Calculated properties

monoclinic ordered In0.5Al1.5S0.5Te2.5 in Cm was studied in HSE, where its electron effective mass equals 0.31 mₑ. tetragonal CoAg2Cu2 in I4/mmm ((001) biaxial strain, ε = +2%) was studied in GGA-PBEsol, where its calculated band-gap energy equals 0.0 eV. Within MACE-MPA-0 (machine-learned potential), trigonal CoCu2Al3 in P-3m1 is found to have a B0 of 152 GPa. reidite (ZrSiO4) in I41/a was studied in HSE06+BSE, where its Eb^exc of the direct-exciton ground state equals 0.786 eV, its energy of the first bright exciton equals 5.358 eV and its BSE refractive index at 589 nm equals 2.114. In the lab, ZrSiO4 (zircon, I41/amd) shows a refractive index of 1.96 (at 589 nm, average over directions). BaPtPb3 in I4mm was studied in LDA, where its formation enthalpy equals -0.5 eV atom⁻¹. Within LDA, monoclinic Sc2SSeTe in Pm is found to have a calculated minimum direct band gap of 0.311 eV. tetragonal ordered Mg0.5Cd0.5SiAs2 in I-4 was studied in PBEsol+D3, where its formation enthalpy equals -0.2 eV atom⁻¹. Within MACE-MPA-0 (machine-learned potential), Sn4N in Cmce is found to have a min. optical phonon freq. at Γ (imag. as negative) of -239.0 cm-1. cubic TaIrCo4 in F-43m was studied in MVS, where its density of states N(E) averaged over approximately EF ± 0.2 eV equals 1.081 states/eV per atom, its spin polarization near the Fermi level equals -65.36 % and its highest spin moment of any atom equals 1.830 Bohr magnetons. Within r²SCAN+D3(BJ), triclinic C10H6Cl2N2O4 in P-1 is found to have a lattice parameter a of 4.725 angstrom, a b lattice parameter of 5.849 angstrom, a length of lattice vector c of 10.45 angstrom, a density ρ of 1.740 g/cm^3, a mean NN distance of 1.213 angstrom and a minimum distance from Cl to its nearest neighbors of 1.722 angstrom. Measurements on C10H6Cl2N2O4 (P-1) find a = 4.782, b = 5.826, c = 10.702 Å (single crystal, 150 K, single-crystal X-ray diffraction, on the paper's own axes). Within PBEsol+DMFT, hexagonal TiPt2CoGe2 in P-6m2 is found to have a largest screened d-shell local moment in the paramagnetic phase of 0.451 Bohr magnetons, a maximum instantaneous local moment of a d shell of 1.654 Bohr magnetons and a quasiparticle mass enhancement of 1.387. Within PET-OMat-S (machine-learned potential), rhombohedral AgCu5 in R32 is found to have a min. optical phonon freq. at Γ (imag. as negative) of 84.38 cm-1. Within SevenNet-0+D3(BJ) (machine-learned potential), triclinic C2F6Hg2O6S2 in P-1 is found to have a min. optical phonon freq. at Γ (imag. as negative) of 24.88 cm-1. Within WC, MgSiCo2 in Fm-3m is found to have a V/N of 11 Å^3/atom. Within PBEsol+DMFT, TaMnC in P-62m is found to have a largest screened d-shell local moment in the paramagnetic phase of 0.284 Bohr magnetons, a maximum instantaneous local moment of a d shell of 1.864 Bohr magnetons and a quasiparticle mass enhancement of 1.244. rock-salt CrC ((001) biaxial strain, ε = -1%) was studied in GGA-PBEsol (remark: doubtful), where its magnetic moment per atom equals 0.3 Bohr magnetons per atom. Within r²SCAN, orthorhombic Nb2TiN3 in Immm ((100) biaxial strain, ε = +3%) is found to have a density of states N(E) averaged over approximately EF ± 0.2 eV of 0.429 states/eV per atom, a strain-induced change in total energy of 30.99 meV atom⁻¹ and a mean biaxial stress (tension positive) of 15.41 GPa. Within DD-r²SCANH, monoclinic Na2AuCoO4 in Pm (P = 4 GPa) is found to have a magnetic moment per atom of 0.0 Bohr magnetons per atom. Within LDA, Pt3Al in Pm-3m (-0.8% biaxial strain in the (110) plane) is found to have a density of states N(E) averaged over approximately EF ± 0.2 eV of 0.662 states/eV per atom, a mean Fermi velocity ⟨vF⟩ of 3.865 10⁵ m/s, a strain-induced change in total energy of 2.626 meV atom⁻¹ and a mean biaxial stress (tension positive) of -3.729 GPa. Within GAM, trigonal Ni7Pt2 in P-31m is found to have a density of states N(E) averaged over approximately EF ± 0.2 eV of 1.782 states/eV per atom, a spin polarization near the Fermi level of -82.24 % and a highest spin moment of any atom of 0.788 Bohr magnetons. Cr2MoSe4Te2 in P3m1 (at 4.5 GPa) was studied in rVV10 (remark: not the ground state; doubtful), where its V/N equals 21 Å^3/atom. Within HSE, Mg2Cd4Se2S3Te in Cm is found to have a calculated minimum direct band gap of 1.823 eV. Within MACE-MPA-0 (machine-learned potential), monoclinic HfTi2PdNi3As4 in Pm is found to have an arithmetic mean of the Voigt and Reuss shear moduli of 54.72 GPa, a Hill Young's modulus EH of 144.6 GPa, a ν_VRH of 0.321, a longitudinal sound velocity vl (polycrystalline) of 5.043 km/s, a transverse sound velocity vt of the polycrystalline aggregate of 2.591 km/s and a Debye temperature ΘD from the average sound velocity of 343.8 K. tetragonal MoRu8 in I4/mmm was studied in HISS, where its calculated band-gap energy equals 0.0 eV. rhombohedral AuInSn in R3m was studied in SevenNet-0 (machine-learned potential), where its formation enthalpy equals -0.1 eV atom⁻¹. Within r²SCAN, LaGa2 in P6/mmm (-2.4% biaxial strain in the (11-20) plane) is found to have a calculated band-gap energy of 0.0 eV. In experiments on unstrained LaGa2 (P6/mmm), the band gap is 0 eV (a metal, no gap). Within GGA-PBEsol, Sr4SeTe3 in Cmmm (+1.2% uniaxial strain along [100]) (remark: doubtful) is found to have an electron effective mass of 0.34 mₑ. Within LDA, orthorhombic BaGe6 in Cmcm is found to have a density of states N(E) averaged over approximately EF ± 0.4 eV of 0.264 states/eV per atom. montroydite (HgO) in Pnma (+1.5% uniaxial strain along [100], other dimensions held) was studied in PBEsol+D3(BJ) (remark: doubtful: it relaxed to a cell whose proportions differ from the given one's by over 8%), where its min. optical phonon freq. at Γ (imag. as negative) equals 43.86 cm-1. Within r²SCAN, orthorhombic Mn2Ni4PtPd in Pmmm is found to have a calculated band-gap energy of 0.0 eV. Within optB88-vdW, tetragonal MnPtPd2 in P4/mmm is found to have a magnetic moment per atom of 1.1 Bohr magnetons per atom. rhombohedral Ga3In4As4Sb3 in R3m ((0001) biaxial strain, ε = -2%) was studied in HSE, where its calculated minimum direct band gap equals 0.495 eV.